Calculated properties

According to PBEsol, YWN2 (Pnma) (remark: without LO-TO splitting) has a top zone-centre optical mode of 679 cm⁻¹. At the HSE06 level, the (100) surface of Tl2CdGeS4 (I-42m) (11.5 Å film) shows a computed bandgap energy of 1.77 eV. At the LDA level, the (11-20) surface of InAl3N4 (R3m) (8.0 Å film) shows an ionization energy of 5.46 eV. According to PBEsol, the (10-10) facet of ScAg2InO4 (P-3m1) (11.2 Å film) has a conduction band minimum below the vacuum level of 4.71 eV. At the PBEsol level, the (110) surface of RuNiCuAl2 (I4mm) (4.2 Å film) shows an electron work function of 4.88 eV. Experiment gives Ga2Te5 (I4/m) a smallest direct gap of 1.36 eV (film, optical absorption corrected for scattering). At the DD-RSH-CAM level, a Zn dopant on a Te site (4-fold site) in Ga2Te5 (digallium pentatelluride) (I4/m) (1 in 20) shows a computed max. energy gap near E_F of 1.536 eV and a computed occupied-unoccupied gap of 1.536 eV. At the LDA (VWN) level, a neutral Mn-on-Au antisite (site 2 of 3) in MnAu5Cu2 (Pbam) (32-atom cell) shows a N(E) within ~0.4 eV of E_F of 0.419 states/eV per atom, a spin polarization around the Fermi energy of -30.63 %, a total magnetization of the cell of 20.56 Bohr magnetons and a max. atomic spin moment m_s of 3.864 Bohr magnetons. According to r2SCAN, the (1 0 0) facet of Y2InSn2 (P4/mbm) (11.6 Å film) (remark: doubtful) has a N(E) within ~0.2 eV of E_F of 0.422 states/eV per atom. According to r2SCAN, a neutral Pd-on-Ga antisite (4-fold site) in SrPdAuGa2 (Cmme) (30-atom cell, from the pure elements) (remark: doubtful) has a formation energy E_f of 0.11 eV. At the PBEsol level, a Ca dopant on a Pd site in PdAl2 (Fm-3m) (12.5% Ca) shows a N(E) within ~0.4 eV of E_F of 0.349 states/eV per atom. According to HSE12, a (111) thin film of Fr2PtI6 (about 13 Å thick (on the ordered crystal's own axes), with Cs for the outermost Fr) has a computed E_g^dir of 1.859 eV. According to r2SCAN, N substituting for C in Nb4InC2Se (P-6m2) (12.5% N) has a unit cell dimension a of 3.276 Å, a c lattice constant of 13.15 Å, an average of the 6 shortest interatomic distances from the doping site of 2.195 Å and a per-atom volume change ΔV/V_0 of -0.131 %. According to r2SCAN, ZrHf2Se5S (Cm) has a harmonic mean of the directional hole effective masses of 0.590 m_e. At the HSE06 level, the (110) surface of thortveitite-type Sc2Ge2O7 (C2/m) (15.4 Å film) shows a nearest-neighbor distance averaged over all atoms of 1.800 Å, a separation of the film's two opposite outermost atomic planes of 14.65 Å and a min. internuclear distance of 1.716 Å. According to vdW-DF-cx, Tl substituting for In (site 1 of 2) in MgRh4In3 (I4/mmm) (16.7% Tl) has a N(E) within ~0.4 eV of E_F of 0.285 states/eV per atom. According to LDA, a sheet of BiSb3Se4Te2 (Cm) (3 layers) (remark: doubtful) has an ionization energy of 5.51 eV. At the PBEsol level, Cl substituting for O (site 2 of 3) in WPO5 (C2/c) (1 in 20) shows a N(E) within ~0.4 eV of E_F of 0.423 states/eV per atom. At the PBEsol level, NbWCo3Ni3 (Amm2) shows a N(E) within ~0.4 eV of E_F of 0.713 states/eV per atom. At the PBEsol level, Ca5LaN4 (C2/m) shows a ΔE_f of -0.91 eV/atom. At the PET-MAD-S 1.6 (machine-learned potential) level, Cu2HfSe2S (P2_1/m) shows a ΔE_f of -0.92 eV/atom. At the MACE-MPA-0 (machine-learned potential) level, Mn2Ni12AlCd (I4/mmm) shows a mean atomic volume of 11.8 A^3/atom. At the HSEsol level, the (1 0 0) facet of SrCoSi (P4/nmm) (9.7 Å film) (remark: doubtful: it includes the strain energy of another functional's geometry) shows a γ_surf of 1.28 J/m2. According to HSE06, the (10-10) surface of CaSn2Te3 (P-3m1) (3.9 Å film) has a conduction band minimum below the vacuum level of 4.03 eV. According to r2SCAN+SOC, Hf5TiN6 (P-6m2) has a N(E) within ~0.4 eV of E_F of 0.243 states/eV per atom.